Calculated properties

Within DFT-r2SCAN, PbCdS2 (space group P3m1) (at 2 GPa) is found to have a cell volume per atom of 28.7 Å^3/atom.
trigonal CuGa₂Hf₂Ni₃ (space group No. 156) (uniaxial strain ε = -0.75% along [0001]) was studied in DFT-r2SCAN, where its cell volume per atom equals 14.2 Å^3/atom.
Within DFT-PBEsol, tetragonal Co₃Ni₂ (space group No. 123) (under biaxial strain of +1.5% in the (110) plane) is found to have a cell volume per atom of 10.5 Å^3/atom.
Within DFT-HSE06, AgAlSnS4 (space group C2) is found to have a cell volume per atom of 24.3 Å^3/atom.
trigonal CeMgNi₂P₂ (space group No. 164) was studied in DFT-PBEsol, where its cell volume per atom equals 15.1 Å^3/atom.
tetragonal AuNi₂Zr₅ (space group No. 115) was studied in SevenNet-0 (machine-learned potential), where its cell volume per atom equals 18.7 Å^3/atom.
Within PET-OMat-S (machine-learned potential), cubic AgCu₇ (space group No. 225) is found to have a cell volume per atom of 12.6 Å^3/atom.
Within DFT-r2SCAN, columbite-type O₂Sn (uniaxial strain ε = -2.4% along [001]) is found to have a cell volume per atom of 11.8 Å^3/atom. Experiment gives unstrained O2Sn (P42/mnm) a volume of 11.92 Å³/atom (diffraction).
Within DFT-PBEsol, CaAs (space group P-62m) is found to have a cell volume per atom of 25.6 Å^3/atom. Experiment gives it a volume of 26.39 Å³/atom (diffraction).
hexagonal Au₂GaMg (space group No. 194) (under biaxial strain of +1.5% in the (112̄0) plane) was studied in WC, where its cell volume per atom equals 18.4 Å^3/atom. In experiments on unstrained Au2GaMg (P63/mmc), the volume is 17.91 Å³/atom (297 K, diffraction).
triclinic C₁₂H₁₂Br₂Cl₂CuN₂ (space group No. 2) (under biaxial strain of +1.5% in the (001) plane) was studied in r²SCAN+D3(BJ), where its cell volume per atom equals 12.1 Å^3/atom. As measured, unstrained C12H12Br2Cl2CuN2 (P-1) has a volume of 12.40 Å³/atom (111 K, diffraction).
tetragonal AuCuLi₈ (space group No. 88) (under biaxial strain of +0.5% in the (001) plane) was studied in CHGNet 0.3.0 (machine-learned potential), where its cell volume per atom equals 16.2 Å^3/atom.